We ran LDA on pyroxene-type BiGaO<sub>3</sub> (-1.2% uniaxial strain along [001]) and found that its calculated band gap is 1.87 eV. We ran r2SCAN on In<sub>3</sub>AlPNSb<sub>2</sub> (space group Pm) and found that its density of states within about 0.4 eV of the Fermi level is 0.111 states/eV per atom and its highest zone-centre vibration of the computed cell is 648.6 cm⁻¹. When RbBiS2 (space group R-3m) is calculated with vdW-DF2, the calculated band gap is 1.27 eV. Experimentally, it has a band gap of 1.36 eV (300 K, thermal gap). When Sc5Ga3N8 (space group Pmmm) is calculated with AM05 (remark: doubtful: it includes the strain energy of another functional's geometry), the formation energy is -1.45 eV per atom. When SrGaScS<sub>4</sub> (space group P4/nbm) (on the lattice of SrGaAlS4) is calculated with HSE06, the calculated smallest direct gap is 3.951 eV. When Ir<sub>2</sub>CuAl<sub>6</sub> (space group P-3m1) is calculated with TM, the formation energy is -0.38 eV per atom. We ran PBE0 on ordered In<sub>0.5</sub>Ga<sub>0.5</sub>Sb<sub>0.75</sub>As<sub>0.25</sub> (space group C2) and found that its calculated band gap is 0.95 eV. We ran HSE06 on ordered In<sub>0.4</sub>Ga<sub>0.6</sub>P<sub>0.4</sub>As<sub>0.6</sub> (space group Imm2) (-1% biaxial strain in the (001) plane) and found that its lowest optical phonon at the zone centre (negative if imaginary) is 52.34 cm⁻¹. We ran r²SCAN+rVV10 on MnIr2 (space group Cmmm) (+3.6% uniaxial strain along [010], other dimensions held) and found that its density of states within about 0.2 eV of the Fermi level is 0.955 states/eV per atom, its spin polarisation near the Fermi level is 53.26 %, its largest spin moment on one atom is 3.554 μB, its energy relative to the unstrained cell is 21.93 meV/atom and its uniaxial stress, positive in tension is 13.41 GPa. We ran PBEsol on PtSn3S8 (space group R-3m) and found that its volume is 22.6 Å³ per atom. When ZrTi<sub>2</sub>Ni<sub>3</sub>Si<sub>3</sub> (space group P3m1) is calculated with HSE06, the density is 5.599 g/cm³, the mean distance to the nearest neighbour is 2.384 Å, the lattice constant a is 3.964 Å, the lattice constant c is 9.750 Å and the mean distance from the Ni site to its 8 nearest neighbours is 2.431 Å. When ZrAuAl<sub>5</sub> (space group P4/mmm) is calculated with HISS, the density of states within about 0.2 eV of the Fermi level is 0.359 states/eV per atom. We ran HSE06 on In4AlN4As (space group Imm2) and found that its volume is 16.5 Å³ per atom. We ran r2SCAN on Ir<sub>2</sub>Cu<sub>2</sub>Rh (space group C2/m) and found that its mean distance from the Rh site to its 12 nearest neighbours is 2.642 Å. We ran PBEsol on CdZr<sub>3</sub>N (space group Pmmm) and found that its density of states within about 0.2 eV of the Fermi level is 0.650 states/eV per atom, its shear modulus (Hill average) is 48.58 GPa, its Young's modulus (Hill average) is 128.6 GPa, its Drude plasma energy (mean over directions) is 3.458 eV, its resistivity times mean free path, ρλ (mean over directions) is 16.33 10⁻¹⁶ Ω m² and its Poisson's ratio (Hill average) is 0.323. When Cu2Ga2S5 (space group P-3m1) (on the lattice of Mn2Ga2S5) is calculated with PBEsol+DMFT, the largest lasting moment of a d shell in the paramagnet is 0.023 μB, the largest instantaneous moment of a d shell is 0.362 μB and the mass enhancement of the quasiparticles is 1.004.